First-principles data

Formula, Symmetry, Method, E_form [eV per atom], experimental value
telluronevskite (Bi3TeSe2), P-3m1, r²SCAN+D4, -0.32, -
MgMnVTe3, Amm2, r2SCAN meta-GGA, -0.72, -
LuTiO3 perovskite, -, r2SCAN meta-GGA, -3.49, -
BaLu2NiO5, Immm, r²SCAN+U, -3.11, -
CsSb3F10, Cm, r2SCAN meta-GGA, -2.57, -
LaMn2AsF4, I-4m2, r²SCAN+U, -2.66, -
RbZnSb, P6_3/mmc, r2SCAN meta-GGA, -0.51, -
AlVSi2O8, C2, r²SCAN+U, -2.86, -
Ba4Mn3O9, Imm2, r²SCAN+U, -2.59, -
LiBaSb, P6_3/mmc, GGA-PBE, -0.97, -
AlF3, Pm-3m, r2SCAN meta-GGA, -3.85, AlF3 (R-3c): formation enthalpy = -1498 kJ/mol (single crystal)
Cs2PbMgBr6, Fm-3m, r²SCAN+rVV10, -1.67, -
Sc(BH4)H2, P-3, GGA-PBE, -0.25, -
SrIn4, C2/m, r2SCAN meta-GGA, -0.41, -
ThMnAl, Imma, r2SCAN meta-GGA, -0.30, -
KAcTc2O6, P4/mmm, r²SCAN+rVV10, -2.39, -
Sc4NiSb4, P-1, r2SCAN meta-GGA, -1.03, -
Li3Fe2O6, Fdd2, r²SCAN+U, -1.64, -
ThFe4As12, Im-3, r2SCAN meta-GGA, -0.34, -
Na2C2, P42/mnm, r2SCAN meta-GGA, 0.17, "NaC (I41/acd): formation enthalpy = 8.59 kJ/mol (at 298 K, from a table of selected values)"
YbC6, P6_3/mmc, r2SCAN meta-GGA, -0.06, -
Re3Os, Pm-3m, GGA-PBE, 0.04, -
Cs2LiGaF6, P-3m1, r2SCAN meta-GGA, -3.08, -
Sc2Te3, Fddd, r2SCAN meta-GGA, -1.44, -
BeCO3, P-6, HSE06 hybrid DFT, -1.87, BeCO3 (phase not stated): formation enthalpy = -1024 kJ/mol
LiIrF4, P2_12_12, r²SCAN+U, -2.11, -
TaWMoN, P4/nmm, GGA-PBE, -0.57, -
D019 MoIr3, -, r2SCAN meta-GGA, -0.36, -
LaGdI6, R-3, r²SCAN+rVV10, -1.58, -
ilmenite-type LiAsO3, R-3, GGA-PBE, -1.55, -
SrB2C4, Amm2, r2SCAN meta-GGA, -0.30, -
Mo2ReC2, I4/mmm, GGA-PBE, 0.06, -